First-principles data

Task: estimate the MACE-MPA-0 (machine-learned potential) result for a manganese-for-tantalum substitution in Co2 Cu1 Ta1 (Fm$\bar{3}$m) (1-in-8 replacement).
Answer: ΔE$_{sub}$ 1.14 eV

Task: estimate the r2SCAN result for LuAl3C3 (P63/mmc).
Answer: lattice constant a 3.388 Å and lattice parameter c 17.04 Å

Task: estimate the r2SCAN result for the (010) surface plane of C7 Nb10 (C2/m) (slab thickness = 15.5 Å).
Answer: average DOS within approximately ±0.2 eV of the Fermi level 0.541 states/eV per atom

Task: estimate the HSE06 result for a neutral missing niobium atom in Mo6 Nb1 (R$\bar{3}$) (supercell of 35 atoms, under niobium-rich conditions) (remark: doubtful: it includes the strain energy of another functional's geometry).
Answer: ΔE$_{f}$ 4.33 eV

Task: estimate the PBEsol result for In substituting for Zn in Cd3ZnSe4 (P-43m) (1 in 4).
Answer: ΔE$_{sub}$ 0.89 eV

Task: estimate the PBEsol result for As substituting for Ti in BaTiO3 (Amm2) (1 in 6) (remark: doubtful).
Answer: total magnetization of the cell 0.333 μ_B and largest local magnetic moment (spin contribution) 0.060 μ_B

Q: What does HSE06 give for a rhenium-for-niobium substitution in niobium(II) sulfide (P3m1) (1-in-18 replacement)?
A: The average DOS within approximately ±0.4 eV of the Fermi level is 0.491 states/eV per atom.

Q: What does r2SCAN give for a (110) surface slab of Ga1 Y1 Zr2 (slab thickness of about 8 Å, indexed in the ordered cell, Zr atoms nearest the surface replaced with Ta)?
A: The vacuum work function is 3.42 eV.

Q: What does r²SCAN+SOC give for a bismuth-for-tin substitution in Sn2 Sr1 (P$\bar{3}$m1) (1-in-18 replacement) (remark: doubtful: it includes the strain energy of another functional's geometry)?
A: The ΔE$_{sub}$ is 0.66 eV.

Task: estimate the r²SCAN+D3(BJ) result for MgLa2IrO6 (P21/c).
Answer: average DOS within approximately ±0.4 eV of the Fermi level 0.318 states/eV per atom, spin polarisation near the Fermi level -59.88 % and largest local magnetic moment (spin contribution) 0.531 μ_B
As measured, MgLa2IrO6 (P21/c) has an ordered moment of 0.6 μB (for Ir, new refinement of earlier neutron powder data).

Q: What does LDA give for Bi1 In2 O2 (Fmmm)?
A: The average DOS within approximately ±0.4 eV of the Fermi level is 0.309 states/eV per atom.

Task: estimate the SOGGA result for a gold-for-magnesium substitution in Ag2 Mg1 Zn1 (Fm$\bar{3}$m) (1-in-8 replacement) (remark: doubtful: it includes the strain energy of another functional's geometry).
Answer: ΔE$_{sub}$ 0.65 eV

Task: estimate the HISS result for a gallium-for-aluminum substitution in Al1 Fe1 Ge1 (P4/nmm) (1-in-8 replacement).
Answer: average DOS within approximately ±0.4 eV of the Fermi level 0.301 states/eV per atom

Q: What does HISS give for the (100) surface plane of Be1 Ge1 N2 (Pna2$_{1}$) (slab thickness = 7.7 Å)?
A: The IP is 6.59 eV.

Q: What does PBEsol give for a germanium-for-silicon substitution in C1 Fe2 Si1 U1 (Cmcm) (dopant: Ge, 25%)?
A: The lattice constant a is 3.678 Å, the unit-cell parameter b is 10.62 Å, the lattice parameter c is 6.461 Å, the average distance from the dopant site to its 6 nearest neighbors is 2.350 Å and the lattice volume change on a per-atom basis is 1.028 %.

Q: What does HSE06 give for the (101) surface plane of Ge2 Ni2 Sr1 (I4/mmm) (slab thickness = 11.5 Å)?
A: The vacuum work function is 4.35 eV.

Task: estimate the HSE06 result for Cl substituting for O (site 3 of 3) in La2ZnTiO6 (P21/c) (1 in 24).
Answer: ΔE$_{sub}$ 3.97 eV

Q: What does r²SCAN+SOC give for the (110) surface plane of Mo8 Ta1 (I4/mmm) (slab thickness = 6.7 Å) (remark: doubtful: it includes the strain energy of another functional's geometry)?
A: The γ$_{surf}$ is 3.14 J m⁻².

Task: estimate the BEEF-vdW result for a silicon-for-aluminum substitution (next to 6 Ni and 2 Ru) in Al3 Ni2 Ru1 (P$\bar{3}$m1) (1-in-18 replacement).
Answer: average DOS within approximately ±0.4 eV of the Fermi level 0.535 states/eV per atom

Q: What does r2SCAN give for a neutral hafnium-on-aluminum antisite defect in Al1 Hf1 Pt5 (P4/mmm) (28-atom host supercell)?
A: The average outward movement of the atoms coordinating the defect site is 0.078 Å and the largest host-atom relaxation distance is 0.078 Å.

Task: estimate the PBEsol result for neutral boron in an interstitial position in Cu1 Mg4 Pt5 (P4/mmm) (40-atom supercell, elemental reference states).
Answer: ΔE$_{f}$ 0.96 eV

Task: estimate the HSE06 result for the (110) surface plane of Ag2 Hf1 Zr1 (P4mm) (slab thickness = 12.1 Å).
Answer: theoretical band gap E$_{g}$ 0.00 eV

Task: estimate the SevenNet-l3i5+D3(BJ) (machine-learned potential) result for Ce2 F4 Se1 (R$\bar{3}$m).
Answer: formation energy per atom -3.52 eV/atom

Q: What does r2SCAN give for the (100) surface plane of C1 N2 Ti3 (P4/nmm) (slab thickness = 9.0 Å)?
A: The average nearest-neighbour interatomic distance is 2.049 Å, the separation of the film's two opposite outermost atomic planes is 7.629 Å and the minimum distance between any two atoms is 1.992 Å.